First-principles data

compound & symmetry & case & functional & remark & result & experiment \\
\hline
CdZn2PBr3 & Pm & - & optPBE-vdW & - & ΔE$_{f}$ -0.82 eV/atom & - \\
InCu$_{2}$SiS$_{4}$ & I$\bar{4}$2m & at the lattice parameters of AuCu$_{2}$SiS$_{4}$ & r2SCAN & - & average nearest-neighbour interatomic distance 2.210 angstrom; average distance from the In site to its 4 nearest neighbors 2.601 angstrom & - \\
MnTe & F-43m & on the lattice of MgTe & HSE06 & - & net magnetic moment μ 2.50 Bohr magnetons per atom & - \\
SrMgZnGa$_{2}$ & I$\bar{4}$m2 & 2 GPa & HISS & - & lowest optical-branch frequency at the BZ center (negative for an imaginary mode) 101.4 cm-1 & - \\
A15 Mo$_{3}$Ga & - & - & PET-OMAD-S (machine-learned potential) & - & compression modulus 231 GPa & - \\
ZrVSi & P4/nmm & - & revTPSS & doubtful: it includes the strain energy of another functional's geometry & ΔE$_{f}$ -0.85 eV/atom & - \\
3R-molybdenum(IV) telluride & R3m & - & B3LYP & - & theoretical band gap E$_{g}$ 1.71 eV & MoTe2 (P63/mmc): band gap 1.0 eV (single crystal, resistivity versus temperature) \\
NaAlSnTeSe$_{3}$ & P1 & - & r2SCAN & without LO-TO splitting & highest-frequency Γ mode without LO–TO splitting 376 cm-1 & - \\
FePt$_{3}$B$_{2}$ & Fmm2 & - & optB88-vdW & - & electronic density of states near the Fermi level (within about 0.2 eV) 0.702 states/eV per atom; spin polarisation near the Fermi level -44.94 %; largest local spin magnetic moment μ$_{spin}$ 2.615 μB & - \\
PbGe2 & Imm2 & on the lattice of SnGe2 & optB88-vdW & - & electronic density of states near the Fermi level (within about 0.2 eV) 0.144 states/eV per atom & - \\
InSbS$_{4}$ & C2/m & - & PET-OMAD-S (machine-learned potential) & - & VRH shear modulus G 17.03 GPa; isotropic Young's modulus in the Voigt–Reuss–Hill (VRH) scheme 41.95 GPa; ν$_{H}$ 0.232; v$_{L}$ (polycrystal) 3.322 km/s; S-wave velocity of the polycrystalline material 1.963 km/s; Θ$_{D}$ (elastic) 228.2 K & - \\
ZrAgAu$_{4}$ & F$\bar{4}$3m & - & r2SCAN & - & electronic density of states near the Fermi level (within about 0.2 eV) 0.602 states/eV per atom & - \\
β-magnesium silver antimonide & P4/nmm & +2.25% (100) biaxial strain & optB88-vdW & - & theoretical band gap E$_{g}$ 0.00 eV & unstrained MgAgSb (I-4c2): band gap 0.16 eV (estimate from experiment) \\
TaNi$_{6}$In & P$\bar{6}$m2 & - & r2SCAN+rVV10 & - & ΔE$_{f}$ -0.18 eV/atom & - \\
Ta4Ga2CN & P-3m1 & - & PBEsol & - & cell volume per atom 13.8 Å³ per atom & - \\
Co$_{2}$CuAl$_{3}$ & C2/m & - & MACE-MPA-0 (machine-learned potential) & - & compression modulus 169 GPa & - \\
Pt2Pd2Mg & Immm & - & PBEsol & - & compression modulus 191 GPa & - \\
tetraarsenic triselenide & R$\bar{3}$m & 6 GPa & rVV10 & - & theoretical band gap E$_{g}$ 0.00 eV & - \\
vanadium diboride & R$\bar{3}$m & [0001] axis strained uniaxially by -0.8% & rSCAN & - & theoretical band gap E$_{g}$ 0.00 eV & unstrained VB2 (P6/mmm): band gap 0 eV (a metal, no gap) \\
Ga4AsBi3 & I-42m & - & r2SCAN & without LO-TO splitting & highest-frequency Γ mode without LO–TO splitting 229 cm-1 & - \\
Be$_{2}$Cd$_{2}$HgS$_{5}$ & R3m & - & TASK & - & m$_{h}$* (harmonic average over directions) 0.588 m_0 & - \\
LaNi$_{4}$Zn & Cmmm & - & MACE-MPA-0 (machine-learned potential) & - & ΔE$_{f}$ -0.34 eV/atom & - \\
HfAuAl & F$\bar{4}$3m & - & PBEsol & doubtful: two programs disagree under PBEsol & m$_{h}$* (harmonic average over directions) 1.014 m_0 & - \\
ordered In$_{0.2}$Ga$_{0.8}$P & I$\bar{4}$m2 & - & HSE06 & - & theoretical band gap E$_{g}$ 2.15 eV & - \\
CuGaCl$_{4}$ & I$\bar{4}$ & - & r2SCAN & - & lowest optical-branch frequency at the BZ center (negative for an imaginary mode) 57.57 cm-1; ⟨ε$_{∞}$⟩ 3.134; directionally averaged long-wavelength refractive index 1.770; extraordinary minus ordinary refractive index 0.067 & - \\
KIn$_{2}$Cu$_{3}$P$_{2}$ & R$\bar{3}$m & at the lattice parameters of KNa$_{2}$Cu$_{3}$P$_{2}$ & HSE06 & - & theoretical band gap E$_{g}$ 0.00 eV & - \\
SrMnCoAs2 & F222 & - & PBEsol & - & v$_{L}$ (polycrystal) 4.350 km/s; S-wave velocity of the polycrystalline material 2.353 km/s; Θ$_{D}$ (elastic) 299.4 K & - \\
SrLu$_{2}$S$_{2}$H$_{4}$ & I4/mmm & [100] axis strained uniaxially by +0.5% & AM05 & - & cell volume per atom 14.2 Å³ per atom & - \\
MgMoRh$_{2}$ & P4/mmm & - & PET-OMAD-S (machine-learned potential) & - & compression modulus 169 GPa & - \\
AgGaSO$_{5}$ & C2/c & - & MACE-MPA-0 (machine-learned potential) & - & lowest optical-branch frequency at the BZ center (negative for an imaginary mode) -33.89 cm-1 & - \\
AlSnTe$_{3}$ & P$\bar{3}$1m & +1% (0001) biaxial strain & LDA & without LO-TO splitting & highest-frequency Γ mode without LO–TO splitting 274 cm-1 & - \\
NiCu & Pm$\bar{3}$m & - & LDA & - & electronic density of states near the Fermi level (within about 0.2 eV) 1.796 states/eV per atom; mean magnitude of the group velocity on the Fermi surface 1.796 10⁵ m/s; largest local spin magnetic moment μ$_{spin}$ 0.066 μB & - \\